When the (11-20) surface of HfNbC2 (space group P-6m2) (4.8 Å film) is calculated with GGA-PBE, the DOS within ~0.2 eV of E_F is 0.664 states/eV per atom.

When a (101)-oriented B1 Ni2 surface (space group I4/mcm, tetragonal) (8.1 Å thick) is calculated with GGA-PBE, the DOS within ~0.2 eV of E_F is 0.635 states/eV per atom.

We ran RPBE on N1 Ta1 (space group I4_1md, tetragonal) and found that its volume is 11.1 Å³ per atom. Experiment gives N1 Ta1 (P6/mmm) a volume of 11.28 Å³/atom (diffraction).

We ran GGA-PBE on C_F in F1 Li2 (space group P-3m1, trigonal) (1 in every 9 substituted) and found that its DOS within ~0.4 eV of E_F is 0.191 states/eV per atom.

When a (010)-oriented film of B2 Co1 Fe1 (slab thickness of about 8 Å, indexed in the ordered cell, Fe atoms nearest the surface replaced with Mn) is calculated with GGA-PBEsol, the DOS within ~0.2 eV of E_F is 0.693 states/eV per atom, the spin polarisation in the vicinity of the Fermi level is -18.62 % and the largest on-site spin moment is 2.748 μ_B.

When a (110)-oriented Li2 Pt1 Sb1 surface (space group F-43m, cubic) (9.0 Å thick) is calculated with r²SCAN, the γ_surf is 0.68 J/m².

When Ge4 Si2 Ta3 (space group C2, monoclinic) is calculated with GGA-PBEsol, the volume is 15.3 Å³ per atom.

We ran PBE0@PBE on a freestanding sheet of MoO3-II (2 ML) and found that its calculated energy band gap is 3.97 eV. In the lab, bulk MoO3 (orthorhombic alpha-MoO3, Pnma) shows a band gap of 3.2 eV.

When 1T-VS2 (space group P-3m1) is calculated with LDA, the formation energy per atom is -1.07 eV atom⁻¹.

We ran GGA-PBE on the (10-10) surface of wurtzite HgTe (space group P63mc) (12.0 Å film) and found that its electron affinity is 4.56 eV. Measurements on HgTe (F-43m) find an electron affinity of 5.5 eV.

When Ga substituting for Pt (next to 3 S and 3 Te) in Pt2S2SeTe (space group P3m1) (25% Ga) is calculated with LDA (remark: doubtful: the average over energy may be far from the value at the Fermi level itself, and can even change the other way), the DOS within ~0.4 eV of E_F is 0.275 states/eV per atom.

When neutral Li_Ag in Ag1 Li3 (space group Fm-3m, cubic) (supercell size: 32 atoms, chemical potential limit: Ag-rich) is calculated with vdW-DF-cx, the formation energy E_f is 0.72 eV.

When a (111)-oriented Ni1 Si2 surface (space group Fm-3m, cubic) (15.7 Å thick) is calculated with r²SCAN (remark: doubtful: it includes the strain energy of another functional's geometry), the γ_surf is 1.15 J/m².

We ran MACE-MPA-0 (machine-learned potential) on a neutral O vacancy in Zr3O (space group P6322) (24-atom cell, Zr-rich) and found that its formation energy E_f is 0.09 eV.

We ran r2SCAN+D3(BJ)-ATM on a freestanding sheet of S4 Se2 Sn3 (space group P-1, triclinic) (1 layer thick) and found that its electron affinity is 5.19 eV.

We ran GGA-PBE on Co1 Nb3 Ni7 (space group Cm, monoclinic) and found that its volume is 12.6 Å³ per atom.

When neutral Va_Ti in Mo1 S3 Se1 Ti1 (space group P3m1, trigonal) (24-atom cell, μ_i = μ_i(pure element)) is calculated with r2SCAN+D3(BJ), the formation energy E_f is 5.68 eV.

When Sn_Al in Al1 In1 P2 (space group P-4m2, tetragonal) (1 in every 8 substituted) is calculated with PW91 (remark: doubtful: it includes the strain energy of another functional's geometry), the substitutional energy is 2.18 eV.

We ran GGA-PBEsol on C1 Cl1 La2 (space group R-3m, rhombohedral) and found that its calculated energy band gap is 0.00 eV.

We ran LDA on a (110)-oriented Fe1 Hf1 Ti2 surface (space group P4/mmm, tetragonal) (6.3 Å thick) (remark: doubtful) and found that its DOS within ~0.2 eV of E_F is 1.145 states/eV per atom.

When tetragonal NaTaO3 (space group P4/mbm) is calculated with MACE-MPA-0+D3(BJ) (machine-learned potential), the volume is 12.0 Å³ per atom. Experimentally, NaTaO3 (Pnma) has a volume of 11.74 Å³/atom (diffraction).

When neutral Va_In in Al1 Ga1 In2 O6 (space group P-6m2, hexagonal) (30-atom cell, μ_i = μ_i(pure element)) is calculated with LDA (remark: doubtful: it includes the strain energy of another functional's geometry), the formation energy E_f is 9.34 eV.

When a (110)-oriented antifluorite Li2Se surface (12.8 Å thick) is calculated with r²SCAN, the mean nearest-neighbour (NN) spacing is 2.543 Å and the slab thickness d between the centres of the outermost atoms is 10.52 Å.

When neutral Va_As (next to 4 Ga) in Al1 As3 Ga2 (space group P3m1, trigonal) (24-atom supercell) is calculated with GGA-PBEsol (remark: doubtful: the moment doesn't fit the electron count, so bands are partly filled on this k-mesh), the net spin magnetic moment per cell is 0.776 μ_B and the largest on-site spin moment is 0.059 μ_B.

When a neutral Ni vacancy in L11 NiCu (space group R-3m) (32-atom cell, Cu-rich) is calculated with LDA (remark: doubtful: it includes the strain energy of another functional's geometry), the formation energy E_f is 2.12 eV.

We ran GGA-PBE on a (110)-oriented tetragonal SiS2 surface (9.5 Å thick) and found that its VBM depth below vacuum is 6.70 eV.

We ran LDA on a (0001)-oriented Ga1 P1 surface (space group R-3m, rhombohedral) (19.3 Å thick) and found that its workfunction is 4.60 eV. When Ga1 P1 (F-43m) is measured, the work function is 4.7 eV.

When As1 Cd1 Cl1 Mg1 (space group P3m1, trigonal) is calculated with PET-OMAD-S (machine-learned potential), the volume is 27.6 Å³ per atom.

We ran PET-MAD-S 1.6 (machine-learned potential) on YSc3Cu4 (space group Im-3m) and found that its formation energy per atom is -0.25 eV atom⁻¹.

When Lu_Y in C15 YAl2 (1 in every 8 substituted) is calculated with MACE-MPA-0 (machine-learned potential), the substitutional energy is 0.15 eV.

We ran GGA-PBEsol on neutral Va_Nb in C15 NbCr2 (space group Fd-3m, cubic) (supercell size: 24 atoms, chemical potential limit: Cr-rich) and found that its formation energy E_f is 4.28 eV.

When Sb_Sn in Ba2 O6 Sn1 Zr1 (space group P4/mmm, tetragonal) (1 in every 4 substituted) is calculated with GGA-PBE, the substitutional energy is 1.37 eV.